First-principles data

* SnZrSr₂O₆ (space group I4/m, No. 87), +1.5% equibiaxial strain in (100), other strain components zero: MACE-MPA-0 (machine-learned potential) energy difference ΔE with respect to the unstrained lattice 6.761 meV/atom, mean in-plane stress σ∥ (positive = tensile) 4.947 GPa
* InPdLi₂ (space group F4̄3m, No. 216), cell parameters taken from Li₂PdAl: MACE-MPA-0 (machine-learned potential) wavenumber of the lowest-lying optical phonon at the Brillouin zone centre (negative if imaginary) 187.2 cm-1
* rock-salt GeSe (space group Fm-3m): r2SCAN meta-GGA mean atomic volume 22.2 A^3/atom [measured: GeSe (Pnma): volume 22.91 Å³/atom (diffraction)]
* SnSi3 (space group Cm), on the lattice of GeSi3: DFT (PBEsol) N(E) within ~0.4 eV of EF 0.183 states/eV per atom
* W3MoO12 (space group Pmm2), -1.5% biaxial strain in the (001) plane: DFT (PBE) (remark: doubtful) effective mass of electrons 0.25 m₀
* ordered Hf₀.₄Zr₀.₆S₂ (space group I4/mmm, No. 139): DFT (PBE) N(E) within ~0.4 eV of EF 0.210 states/eV per atom
* graphite (C) (space group P63/mmc), -2.4% biaxial strain in the (0001) plane: DFT-LDA (remark: without LO-TO splitting) highest Γ-point phonon frequency 1759 cm-1 [measured: unstrained C (graphite, P63/mmc): highest zone-centre phonon 1588 cm⁻¹ (E1u infrared-active mode, infrared spectroscopy)]
* MoTiHfN₃ (space group P3m1, No. 156): DFT (PBE) mean atomic volume 10.5 A^3/atom
* ScGe₂SbTe₅ (space group P3m1, No. 156), strained +4.5% in shear between [11̄00] and [0001]: DFT-LDA harmonic average of the effective mass of holes over crystal directions 0.218 m₀
* marcasite-type RuAs₂ (space group Pnnm, No. 58), ε_biax = +1% in the (001) plane: DFT (PBE) maximum distance from Ru to its first-shell neighbors 2.507 Å, strain perpendicular to the (001) plane -0.513 %
* GaAl2BN4 (space group P-6m2), at 1 GPa: MACE-MPA-0+D3(BJ) (machine-learned potential) (remark: doubtful: it relaxed to a cell whose proportions differ from the given one's by over 8%) mean atomic volume 10.6 A^3/atom
* Sr2FeAl3O8 (space group P21): r2SCAN meta-GGA net magnetization 0.36 μB/atom
* beta-GaN, uniaxial [111] strain of +3%: HSE06@PBE theoretical lowest direct bandgap 2.490 eV [measured: unstrained GaN (zincblende, F-43m): band gap 3.23 eV (direct, modulated photoreflectance)]
* MnSe (space group I4̄m2, No. 119): WC theoretical band gap 1.00 eV [measured: MnSe (NaCl type, Fm-3m): band gap 2.5 eV]
* SnAuAg (space group I4/mmm, No. 139), +3% uniaxial deformation along [110], cell otherwise fixed: r2SCAN meta-GGA N(E) within ~0.2 eV of EF 0.334 states/eV per atom
* MoW₂O₉ (space group Cmmm, No. 65): LAK (remark: doubtful: it includes the strain energy of another functional's geometry) formation enthalpy -2.24 eV atom⁻¹